Within DFT (r2SCAN), the Ti-Co-In compound Ti4Co2In5 (P2/m, No. 10) is found to have an antiferromagnetic transition temperature of 86 K and a Weiss constant θ of 132 K.
the Fe-Pd-Al compound FePd3Al4 (P4/mmm, No. 123) was studied in DFT (r2SCAN) (remark: The state that began with all its spins parallel has lost its moments, and lies 100 meV per spin above this order in r2SCAN, which is far less than parallel spins do in the model. So its spins don't follow the model, and none of these values can be relied on), where its antiferromagnetic transition temperature equals 439 K and its width of the magnon spectrum equals 331 meV.
Within DFT (r2SCAN), manganese nickel arsenide (MnNiAs4) (P2/m, No. 10) is found to have an antiferromagnetic transition temperature of 276 K, a magnetic ordering temperature in the mean-field approximation of 348 K, a Weiss constant θ of 38 K, a width of the magnon spectrum of 97 meV, a maximum magnon velocity v_max of 26 km s⁻¹ and a spin-wave velocity along the slowest direction of 19 km s⁻¹.
the Sc-Hf-Fe-Rh compound ScHfFeRh (P4mm, No. 99) was studied in DFT (r2SCAN), where its antiferromagnetic transition temperature equals 143 K, its magnetic ordering temperature in the mean-field approximation equals 195 K, its Weiss constant θ equals 143 K and its width of the magnon spectrum equals 212 meV.
As measured, NbMnP (Pnma) has a Néel temperature of 233 K. Within DFT (r2SCAN), niobium manganese phosphide (NbMnP) (Pnma, No. 62) is found to have an antiferromagnetic transition temperature of 550 K, a magnetic ordering temperature in the mean-field approximation of 805 K and a Weiss constant θ of 155 K.
Ni2S3 (R-3c) was studied in DFT (r2SCAN) (remark: The state that began with all its spins parallel has lost its moments, and lies 9.3 meV per spin above this order in r2SCAN, which is far less than parallel spins do in the model. So its spins don't follow the model, and none of these values can be relied on), where its antiferromagnetic transition temperature equals 84 K, its magnetic ordering temperature in the mean-field approximation equals 126 K and its Weiss constant θ equals -72 K.
barium manganese gallium sulfide (Ba2MnGaS5) (Cmc21, No. 36) was studied in r²SCAN+rVV10, where its antiferromagnetic transition temperature equals 28 K, its magnetic ordering temperature in the mean-field approximation equals 82 K, its Weiss constant θ equals 72 K and its maximum magnon velocity v_max equals 1.2 km s⁻¹.
the Ti-Au-In compound Ti2AuIn (P4/mmm, No. 123) was studied in DFT (r2SCAN), where its antiferromagnetic transition temperature equals 180 K, its magnetic ordering temperature in the mean-field approximation equals 329 K and its Weiss constant θ equals 249 K.
scandium molybdenum carbide (Sc3MoC4) (Immm, No. 71) was studied in DFT (r2SCAN), where its antiferromagnetic transition temperature equals 63 K and its Weiss constant θ equals -22 K.
the Ni-Ir-Cu compound Ni2IrCu (P4/mmm, No. 123) was studied in DFT (r2SCAN), where its antiferromagnetic transition temperature equals 340 K.
Within DFT (r2SCAN), the Mg-Zr-Ti compound MgZrTi (Cmcm, No. 63) (remark: The state that began with all its spins parallel has lost its moments, and lies 5.9 meV per spin above this order in r2SCAN, which is far less than parallel spins do in the model. So its spins don't follow the model, and none of these values can be relied on) is found to have an antiferromagnetic transition temperature of 111 K.
scandium manganese indium carbide (Sc2MnInC) (P4/mmm, No. 123) was studied in DFT (r2SCAN), where its antiferromagnetic transition temperature equals 1010 K, its Weiss constant θ equals -223 K and its spin-wave velocity along the slowest direction equals 51 km s⁻¹.
cubic tricobalt tetraselenide was studied in DFT (r2SCAN), where its antiferromagnetic transition temperature equals 229 K, its magnetic ordering temperature in the mean-field approximation equals 323 K, its Weiss constant θ equals -273 K, its width of the magnon spectrum equals 65 meV and its maximum magnon velocity v_max equals 29 km s⁻¹.
Within DFT (r2SCAN), the Li-Ni-Pt compound LiNiPt2 (Cmmm, No. 65) is found to have an antiferromagnetic transition temperature of 278 K, a magnetic ordering temperature in the mean-field approximation of 323 K and a Weiss constant θ of 131 K.
Within r²SCAN+U, Cu2Sc2Ge4O13 (P21/m, No. 11) is found to have an antiferromagnetic transition temperature of 3.3 K.
MnSn2S3 (Pnma) was studied in DFT (r2SCAN), where its antiferromagnetic transition temperature equals 88 K.
Within DFT (r2SCAN), NiAuF (Pmn21) is found to have an antiferromagnetic transition temperature of 276 K, a magnetic ordering temperature in the mean-field approximation of 429 K, a Weiss constant θ of 54 K, a width of the magnon spectrum of 238 meV and a maximum magnon velocity v_max of 34 km s⁻¹.